Computed values

When Cu2 Nb1 (P6/mmm, No. 191) is calculated with GGA-PBEsol, the V/N is 13.3 Å³ per atom. We ran MACE-MPA-0 (machine-learned potential) on Fe2Co9Pd (P3m1) (+2% uniaxial strain along [0001]) and found that its energy difference ΔE with respect to the unstrained lattice is 3.936 meV/atom and its stress along the uniaxial loading direction (positive for tension) is 5.331 GPa. When C8H12N4 (P-1, No. 2) (pressurized to 0.5 GPa) is calculated with PET-OMAD-S+D3(BJ) (machine-learned potential) (remark: without LO-TO splitting), the top zone-centre optical mode is 3073 cm^-1. When Au1 In2 Sc3 (P4/mmm, No. 123) is calculated with MACE-MPA-0 (machine-learned potential), the softest optical mode frequency at q = 0 (negative if unstable) is 55.40 cm^-1. We ran PET-MAD-S 1.6 (machine-learned potential) on Hf2 N1 Zr1 (Cmmm, No. 65) (remark: without LO-TO splitting) and found that its top zone-centre optical mode is 574 cm^-1. When K2CuAgHf2O6 (Amm2) is calculated with GGA-PBEsol, the optical transition energy (median) is 6.934 eV. When C4 Mo1 Zr3 (I4/mmm, No. 139) is calculated with GGA-PBEsol, the V/N is 11.9 Å³ per atom. When Mg2 Pb1 Te5 Zn2 (I-4m2, No. 119) is calculated with GGA-PBEsol, the E_form is -0.47 eV atom⁻¹. When NaBaVF6 (P312) (-1% biaxial strain in the (0001) plane) is calculated with TASK, the maximum local spin moment is 1.970 μ_B. When Mn4 Ti5 W1 (P4/mmm, No. 123) (pressurized to 4 GPa) is calculated with sX-LDA, the DOS within ~0.2 eV of EF is 0.697 states/eV per atom. Measurements on unstrained MoN (phase not stated) find a band gap of 0 eV (a metal, no gap). When NiAs-type MoN (P63/mmc, No. 194) (under +5.4% shear between [11-20] and [1-100]) is calculated with GGA-PBEsol, the computed band gap is 0.00 eV. When Al2 Cu3 Nb1 (P63/mmc, No. 194) is calculated with HSE12+SOC, the DOS within ~0.4 eV of EF is 0.243 states/eV per atom. When MgHg4SeTe4 (Imm2) is calculated with GGA-PBEsol, the bulk modulus B0 is 42 GPa. We ran HSE06 on Rh6CoNiAl8 (I4/mmm) (+3% biaxial strain in the (001) plane) and found that its DOS within ~0.4 eV of EF is 0.253 states/eV per atom, its energy difference ΔE with respect to the unstrained lattice is 28.17 meV/atom and its mean in-plane normal stress in the tension-positive convention is 11.22 GPa. We ran HSE12 on Al3 Cu2 Pd1 (P4/mmm, No. 123) (ε_biax = +1.6% in the (001) plane) and found that its DOS within ~0.2 eV of EF is 0.169 states/eV per atom. When K2PuCl6 (C2/m) is calculated with v2-sregTM, the maximum local spin moment is 4.267 μ_B. When O3 Sn1 Zn1 (R-3) is measured, the optical gap is 3.7 eV (at an unstated temperature, by optical absorption). When O3 Sn1 Zn1 (P4/mbm, No. 127) is calculated with GGA-PBEsol, the computed direct gap Eg,dir is 0.714 eV. When C1 Ge1 Si1 Sn1 (I212121, No. 24) (ε_[010] = -1%, uniaxial) is calculated with r²SCAN, the V/N is 17.9 Å³ per atom. When ordered BaSn0.5Ge0.5O3 (P4/mmm, No. 123) is calculated with GGA-PBEsol, the E_form is -2.25 eV atom⁻¹. When ordered W0.5Mo0.5CrC (Pm, No. 6) is calculated with HSE06, the E_form is 0.30 eV atom⁻¹. We ran evGW@r²SCAN on wolframite-type InNbO4 (under uniaxial strain of +1.5% in the [010] direction, other dimensions fixed) and found that its onset of the high-absorption region (α ≥ 10/μm) is 5.732 eV, its optical reflectance for 589 nm light is 12.57 %, its refractive index at 589 nm is 2.099, its extinction coefficient k at 589 nm is 0.000, its refractive index at 193 nm is 3.216 and its extinction coefficient k at 193 nm is 0.898. We ran WC on La4Y4SnGe3O2 (Amm2) (remark: doubtful: it includes the strain energy of another functional's geometry) and found that its E_form is -1.50 eV atom⁻¹. We ran r²SCAN on Zr2WTi2C5 (R-3m) (at 8 GPa) and found that its V/N is 11.0 Å³ per atom. When S5 Se1 W3 (P3m1, No. 156) is calculated with r²SCAN+D3(BJ), the hole effective mass (harmonic mean over directions) is 0.736 m0.